Compound, Symmetry, Case, Functional, Atomic volume [Å³/atom], experiment
Ag2CaBaAs2, "P-3m1, #164", -0.75% [11-20] uniaxial strain, HSE06, 24.9, -
RhCuCo4Ti2, "P4/mmm, #123", at 2.5 GPa, PBEsol, 11.5, -
Cu4As6N12O, "I-43m, #217", at 3 GPa, PET-OMat-S (machine-learned potential), 12.9, -
MoNb2TaS8, "P-6m2, #187", +3% [1-100] uniaxial strain, r²SCAN+D3(BJ), 19.4, -
tetragonal ZrSrO3, -, -, rigid-ion Morse (force field), 14.1, ZrSrO3 (Pnma): volume 13.79 Å³/atom (diffraction)
In7As3Bi4, "R3m, #160", -, PBEsol, 33.5, -
B20 AlPt, -, -, PBEsol, 14.5, -
Ga4SnSb2Te, Fmm2, Fmm2 order, PBEsol, 29.1, -
Ag5F4I, I4/m, +2.25% biaxial strain in the (001) plane, PET-MAD-S 1.6 (machine-learned potential), 17.8, -
FePd2Se2, Ibam, -1.6% uniaxial strain along [010], PBEsol, 15.2, -
cubic ScK3F6, -, -, PET-MAD-S 1.6 (machine-learned potential), 17.8, -
Zn2Cd2TeS3, "Cm, #8", -, PBEsol, 23.9, -
hexagonal RuZrP, -, +1% (11-20) biaxial strain, PBEsol, 15.1, -
Cu2Ta, "Fd-3m, #227", -0.8% (110) biaxial strain, MACE-MPA-0 (machine-learned potential), 13.6, -
BiZrSr2O6, "P21/c, #14", -, PBEsol, 14.6, -
α2-AlTi3, -, -0.5% (11-20) biaxial strain, EAM (force field), 17.1, "unstrained AlTi3 (P63/mmc): volume 16.72 Å³/atom (300 K, diffraction)"